SrRu2O6 in P6_3/mcm, (10-11) surface plane, thickness t = 4.1 Å | HSE06 | computed Eg^dir: 0.688 eV; vs measured: bulk SrRu2O6 (P-31m): band gap 0.4 eV (single crystal, 10 K, Ru L3 RIXS)
Ni2Cu in C2/c, (001) surface plane, thickness t = 8.1 Å | HSE06 | computed band gap: 0.00 eV
L12 TaIr3, In_Ir, substitution level 1/24 | r2SCAN+SOC | ΔE_sub: 1.87 eV
monoclinic sodium hexafluoroscandate, (001) surface plane, thickness t = 8.1 Å | HSE06 | valence band maximum below the vacuum level: 9.12 eV
MgYPt2 in P4/mmm, (110) surface, 4.9 Å film | TM (remark: doubtful: it includes the strain energy of another functional's geometry) | surface energy σ: 1.30 J m⁻²
MgV2O5 in Cmcm, Cd_V, 25% Cd substitution | HSE06 | computed ε(lowest unoccupied) − ε(highest occupied): 0.224 eV | net μ_spin per cell: 1 μB | maximum local spin moment: 0.980 μB
Na2HgSnSe4 in I-4 | r2SCAN | cell length a: 6.729 Å | cell parameter along the c axis: 10.90 Å
Rb4IrO4 in I4/m, (100) surface plane, thickness t = 4.1 Å | LDA (remark: not the ground state) | computed band gap: 0.00 eV